Q: What does r²SCAN give for triclinic B₃C₆PN₂ (P1)?
A: The harmonic average of the effective mass of holes over crystal directions is 0.359 m₀ and the maximum zone-centre phonon frequency ω_max of the modelled cell is 1177 1/cm.

Task: estimate the rVV10 result for V_Al (q = 0) (site 1 of 3) in rhombohedral InAl₃O₆ (indium aluminum oxide) (R3) (40 atoms per supercell).
Answer: total spin magnetic moment of the cell 2.999 μ_B and max. atomic spin moment ms 0.348 μ_B

Task: estimate the GGA-PBEsol result for the (110) surface plane of monoclinic Hf₆C₅ (hafnium carbide) (C2/m) (film thickness 4.7 Å).
Answer: vacuum work function 3.1 eV

Q: What does GGA-PBE give for V_Si (q = 0) (site 2 of 8) in monoclinic GeSi₂ (Cm) (36 atoms per supercell) (remark: doubtful)?
A: The total spin magnetic moment of the cell is 0.444 μ_B and the max. atomic spin moment ms is 0.069 μ_B.

Task: estimate the GGA-PBEsol result for Cu substituting for Zr in ZrO2 (P42/nmc) (1 in 8).
Answer: c-axis length 5.141 angstrom, average distance from the impurity site to the 4 nearest atoms 1.913 angstrom and relative change in mean atomic volume -0.851 %

Task: estimate the LDA result for rhombohedral YSc₂AlO₆ (yttrium scandium aluminum oxide) (R3).
Answer: G_VRH 83.32 GPa, Hill Young's modulus EH 218.9 GPa, C11 338.6 GPa, C12 170.0 GPa, C13 126.1 GPa and C33 264.5 GPa

Q: What does GGA-PBEsol give for In substituting for Al in C15 CaAl2 (Fd-3m) (1 in 16)?
A: The substitution energy is 0.0 eV.

Task: estimate the GGA-PBEsol result for Ag_Mg in rhombohedral MgZnO₂ (magnesium zinc oxide) (R3̄m) (1 of 7 replaced).
Answer: total spin magnetic moment of the cell 0.999 μ_B and max. atomic spin moment ms 0.333 μ_B

Task: estimate the PBE+rVV10L result for Nb_Mo (q = 0) in hexagonal NbMoSe₄ (niobium molybdenum selenide) (P6̄m2) (24 atoms per supercell) (remark: doubtful).
Answer: DOS near EF (about ±0.4 eV) 0.530 states/eV per atom

Q: What does HSE06@PBE give for Al2B3P5 (Cm)?
A: The computed band gap Eg is 1.3 eV.

Task: estimate the PBE+D3(BJ) result for monoclinic Bi₂Sb₄Se₂Te₇ (Cm).
Answer: average interlayer distance d 9.901 angstrom

Q: What does GGA-PBE give for Sr_Na in rhombohedral NaYS₂ (sodium yttrium sulfide) (R3̄m) (1 of 7 replaced)?
A: The substitution energy is -0.8 eV.

Q: What does HSE06@PBE give for ZnSe (zinc selenide)?
A: The computed band gap Eg is 2.5 eV.
When it is measured, the band gap is 2.58 eV (sphalerite, at Γ).

Task: estimate the EAM (force field) result for cubic Ti-Fe-Co compound Ti₄FeCo₃ (Im3̄m).
Answer: cell volume per atom 14 Å^3/atom

Task: estimate the LAK result for tetragonal Li-Ag compound LiAg (P4/mmm).
Answer: DOS near EF (about ±0.4 eV) 0.288 states/eV per atom, free-carrier plasma energy averaged over all directions 7.351 eV, in-plane Drude plasma frequency 7.357 eV, Drude plasma energy ħω_p along the c axis 7.338 eV, ρ0λ averaged over transport directions 10.47 10⁻¹⁶ Ω m² and ρ0λ within the basal plane 10.50 10⁻¹⁶ Ω m²

Q: What does GGA-PBEsol give for the (010) surface plane of monoclinic Pt₃Ge (platinum germanide) (C2/m) (film thickness 11.7 Å)?
A: The average distance from each atom to its closest neighbor is 2.478 angstrom, the vertical distance between the film's topmost and bottommost nuclei is 11.09 angstrom and the shortest interatomic distance is 2.395 angstrom.

Task: estimate the HSE06@PBE result for the (11-20) surface of BeZn2S3 (P3m1) (3.7 Å film).
Answer: valence band maximum below the vacuum level 7.2 eV

Task: estimate the SevenNet-l3i5 (machine-learned potential) result for the (0001) surface plane of hexagonal Co-Ga compound Co₃Ga (P6₃/mmc) (film thickness 4.0 Å).
Answer: E_surf 1.9 J/m2

Task: estimate the rev-vdW-DF2 result for a sheet of alpha-PtO2 (P-3m1) (2 layers).
Answer: energy of cleavage 0.4 J/m2

Q: What does GGA-PBE give for Ge_Ga (site 2 of 3) in monoclinic InGaN₂ (indium gallium nitride) (Cm) (1 of 9 replaced) (remark: doubtful: it includes the strain energy of another functional's geometry)?
A: The substitution energy is 1.2 eV.

Q: What does SevenNet-0 (machine-learned potential) give for Fᵢ (q = 0) in orthorhombic perovskite BTO (30-atom supercell, referenced to the pure elements)?
A: The E_form is 0.3 eV.

Q: What does PET-OMAD-S (machine-learned potential) give for MnP-type palladium monogermanide?
A: The cell volume per atom is 16 Å^3/atom.
Experimentally, it has a volume of 15.75 Å³/atom (diffraction).

Task: estimate the SevenNet-l3i5 (machine-learned potential) result for the (010) surface plane of orthorhombic InGa₂As₃ (indium gallium arsenide) (Imm2) (film thickness 12.5 Å).
Answer: E_surf 0.5 J/m2

Task: estimate the GGA-PBEsol result for tetragonal SrCuMnAs₂ (strontium copper manganese arsenide) (I4̄m2).
Answer: lattice parameter a 4.030 angstrom, c-axis length 11.87 angstrom, mass per unit volume 6.129 g/cm³, average distance from each atom to its closest neighbor 2.608 angstrom and shortest interatomic distance 2.445 angstrom